Simulation summary

Within hybrid DFT (HSE06), the (001) face of orthorhombic NaTaO3 (Pnma) (8.2 Å thick film) is found to have a calculated Eg of 3.82 eV. In the lab, bulk NaTaO3 (perovskite, Pnma) shows a band gap of 4.0 eV (powder, solid-state synthesis at 850 °C).
Within GW (G0W0 from PBE), In3GaP4 (P-43m) is found to have a calculated Eg of 1.38 eV. Experiment gives In0.75Ga0.25P (P63mc) a band gap of 1.6 eV (nanostructure, 10 K, photoluminescence assigned to band-to-band emission).
Within DFT (PBE), Nb2O5 (C2/m) is found to have a calculated Eg of 2.61 eV. As measured, Nb2O5 (U3O8 type) has a band gap of 3.3 eV.
The (001) face of ordered Hf0.5Ti0.5Si2 (P2/c) (8.4 Å thick film) was studied in DFT (PBEsol), where its calculated Eg equals 0.00 eV.
cubic AlP was studied in GW (G0W0 from PBE), where its calculated Eg equals 2.24 eV. When it is measured, the band gap is 2.4 eV (zincblende, indirect).
TiIrSi (Pnma) was studied in DFT (PBEsol), where its calculated Eg equals 0.00 eV.
SiCO4 (C2221) was studied in DFT (PBE), where its calculated Eg equals 6.41 eV.
A nanosheet of ordered Mo0.5W0.5Se2 was studied in HSE06@PBE, where its calculated Eg equals 2.04 eV.
Sr2ZnTeO6 (Fm-3m) was studied in HSE06@PBE, where its calculated Eg equals 3.10 eV. As measured, Sr2ZnTeO6 (C2/m) has a band gap of 4.14 eV (powder, 298 K, diffuse reflectance).
ordered CsO3Br0.5Cl0.5 (Cm) was studied in HSE06@PBE, where its calculated Eg equals 5.61 eV.
The (001) face of A15 W (8.2 Å thick film) was studied in DFT (PBE), where its calculated Eg equals 0.00 eV. In the lab, bulk W (β, Pm-3n) shows a band gap of 0 eV (a metal, no gap).
The (110) face of zinc blende Si0.5Ge0.5 (15.7 Å layer with hydrogen surface passivation) was studied in DFT (r2SCAN), where its calculated Eg equals 1.10 eV. In experiments on Si0.5Ge0.5 (alloy, amorphous), the optical gap is 1.43 eV (film, hydrogenated a-Si,Ge:H, about 50 at.% Ge, magnetron sputtered, Tauc plot).
The (11-20) face of FeNiAs4 (R-3m) (8.2 Å thick film) was studied in DFT-LDA (remark: doubtful), where its calculated Eg equals 0.00 eV.
Within LAK, ordered AlP0.5As0.5 (Pmc21) is found to have a calculated Eg of 2.34 eV.
Within DFT (PBE), NiP (Pbca) is found to have a calculated Eg of 0.00 eV.
Within DFT (PBEsol), the (010) face of ordered Ge0.5Si0.5O2 (P21212) (4.7 Å thick film) is found to have a calculated Eg of 3.50 eV.